As measured, BaO (Fm-3m) has a cohesive energy of 5.04 eV per atom (with the zero-point motion left in, extrapolated to 0 K, from enthalpies of formation and atomisation). As measured, BaO (rock salt, Fm-3m) has a density of 5.992 g/cm³ (298 K, X-ray density). With r2SCAN, we obtain for B8 baria a ρ of 6.02 g/cm³, a formation energy with respect to competing phases of 120 meV atom⁻¹ and a cohesion energy of 5.08 eV/atom.

With r2SCAN, we obtain for Ti4Ge2C3 [R-3m] a ρ of 5.48 g/cm³, a formation energy with respect to competing phases of 42 meV atom⁻¹, a cohesion energy of 6.29 eV/atom and a DOS at E$_{F}$ of 0.19 per eV per atom.

Calculations on Co$_{3}$Mn$_{2}$As [#194] with r2SCAN (remark: the magnetic order is undecided) yield a magnetization M of 0.00 Bohr magnetons per atom.

With PET-MAD, by classical dynamics, we obtain for Zn$_{8}$Au$_{24}$Th$_{4}$Ba$_{11}$Cs [#191] (temperature: 1200) an average coefficient of linear thermal expansion between 300 K and 1200 K from MD simulations using a universal machine-learning potential of 17.2 10⁻⁶/K.

With r2SCAN, we obtain for ScPdO$_{2}$ [#166] a ρ of 5.83 g/cm³, a formation energy with respect to competing phases of 123 meV atom⁻¹, a cohesion energy of 5.89 eV/atom and a DOS at E$_{F}$ of 0.14 per eV per atom.

Experimentally, Sb2O3 (Fd-3m) has a volume of 17.34 Å³/atom (diffraction). Calculations on Sb$_{2}$O$_{3}$ (antimony sesquioxide) [#164] with r2SCAN+rVV10 yield a mean atomic volume of 18.2 A^3/atom.

Calculations on InCaN [#186] with r2SCAN+rVV10 yield a ρ of 5.07 g/cm³, a formation energy with respect to competing phases of 145 meV atom⁻¹ and a cohesion energy of 3.87 eV/atom.

Calculations on CrPb$_{15}$S$_{32}$ [#79] with HSE06 yield a mean atomic volume of 23.9 A^3/atom.